Simulation summary

Cs₂Lu₂Bi₂S in I4/mmm, No. 139 / PBEsol / formation energy from the elements: -1.02 eV atom⁻¹
CaB4O7 in Cmcm / HSE06+BSE / binding energy of the lowest zero-momentum exciton: 1.078 eV / first bright exciton energy EX: 8.023 eV / real part of the complex refractive index at 589 nm with excitonic effects: 1.777
C₆H₈N₈O₈ in C2/m, No. 12 / HSE06+D3 / a-axis lattice constant: 12.24 Å / length of lattice vector b: 9.726 Å / unit-cell parameter c: 5.228 Å / theoretical density: 1.846 g/cm³ / average nearest-neighbor distance: 1.196 Å / β (conventional cell): 112.2 degrees [expt.: a = 12.194, b = 9.883, c = 5.213 Å (294 K, X-ray diffraction, on the paper's own axes)]
SnPb₃O₆ in R3, No. 146 / optPBE-vdW / single-crystal elastic constant C13: 37.92 GPa / single-crystal elastic constant C33: 30.59 GPa / single-crystal elastic constant C44: 24.86 GPa / VRH Poisson's ratio: 0.292
In3GaAs2Sb2 in Pmm2, +3% biaxial strain in the (001) plane / GAM / E_strain: 10.24 meV per atom / average in-plane normal stress (+ tensile, − compressive): 1.606 GPa
paraelectric LiTaO₃ / r²SCAN+SOC (remark: doubtful) / direction-averaged hole mass mh (harmonic mean): 0.834 m_e
WGe₄C₅ in R3m, No. 160 / r2SCAN / theoretical density: 7.296 g/cm³ / average nearest-neighbor distance: 1.982 Å / a-axis lattice constant: 3.212 Å / unit-cell parameter c: 40.85 Å / average distance from the Ge site to its 4 nearest neighbors: 1.978 Å
Na2Ba2UO2S4 in P-1, +3% biaxial strain in the (001) plane / PBEsol (remark: without LO-TO splitting) / ω_max(Γ): 658 cm^-1
MgCu₂TiS₄ in I4̄, No. 82 / HSE06 / a-axis lattice constant: 5.401 Å / unit-cell parameter c: 10.86 Å / theoretical density: 3.433 g/cm³ / average nearest-neighbor distance: 2.309 Å
RhCoRu₂Ni₂ in Cm, No. 8, at 4 GPa / LDA / density of states N(E) averaged over approximately EF ± 0.4 eV: 1.478 states/eV per atom / spin polarization near the Fermi level: -5.38 % / maximum atom-resolved spin moment: 1.029 μ_B
ScP in P6̄m2, No. 187, -1.5% uniaxial strain along [11-20] / r2SCAN / unit-cell parameter c: 3.349 Å / theoretical density: 3.238 g/cm³ / average nearest-neighbor distance: 2.694 Å / shortest P–neighbor distance in the first coordination shell: 2.694 Å / d_max from P to its first coordination shell: 2.706 Å / avg. transverse strain εT: 0.339 % [expt.: unstrained ScP (Fm-3m): density = 3.28 g/cm³ (X-ray)]
InAlWO₆ in P3̄1c, No. 163, +2.4% biaxial strain in the (11-20) plane / r2SCAN / V/N: 11.4 Å³ per atom
LaCr₄Se₈ in R3̄m, No. 166, no spin / OFR2 / density of states N(E) averaged over approximately EF ± 0.4 eV: 1.553 states/eV per atom
AgCuIn₄ in C2/m, No. 12 / HISS / density of states N(E) averaged over approximately EF ± 0.2 eV: 0.282 states/eV per atom
CuHf in Pm3̄m, No. 221 / LDA (remark: without LO-TO splitting) / ω_max(Γ): 161 cm^-1
H₄Pb₂CuO₄I₂ in P4mm, No. 99 / evGW@r²SCAN / median energy of optical transitions: 10.54 eV
Y₂Cu₂Cd in Immm, No. 71 / PET-OMat-S (machine-learned potential) (remark: without LO-TO splitting) / ω_max(Γ): 204 cm^-1
BiNbO4 in Cmc21 / MACE-MPA-0 (machine-learned potential) / formation energy from the elements: -2.23 eV atom⁻¹
V₂NbGa₂ in P4/mbm, No. 127, -0.8% uniaxial strain along [110] / v2-sregTM / density of states N(E) averaged over approximately EF ± 0.2 eV: 0.500 states/eV per atom
Ag2Cu5 in I4/mmm, started as I4/mmm / SevenNet-l3i5 (machine-learned potential) / formation energy from the elements: 0.04 eV atom⁻¹
NiPt₅Cu₄ in P4/mmm, No. 123 / HSE06 / magnetic moment per atom: 0.18 μB per atom
Ni₅Ag₃In₄ in P3m1, No. 156, +3% uniaxial strain along [11-20] / r2SCAN / a-axis lattice constant: 4.355 Å / unit-cell parameter c: 11.07 Å / theoretical density: 9.605 g/cm³ / average nearest-neighbor distance: 2.633 Å / shortest Ag–neighbor distance in the first coordination shell: 2.624 Å / d_max from Ag to its first coordination shell: 3.343 Å
C5H4N2O3Se2 in P-1 / N12-SX / calculated smallest direct gap: 3.186 eV
LaRh2O6 in P-31m, -2.4% biaxial strain in the (10-10) plane / r2SCAN / unit-cell parameter c: 5.014 Å / theoretical density: 6.239 g/cm³ / average nearest-neighbor distance: 2.004 Å / shortest La–neighbor distance in the first coordination shell: 2.385 Å / d_max from La to its first coordination shell: 2.418 Å / lattice strain Δd/d0 of the (101̄0) planes: 2.643 %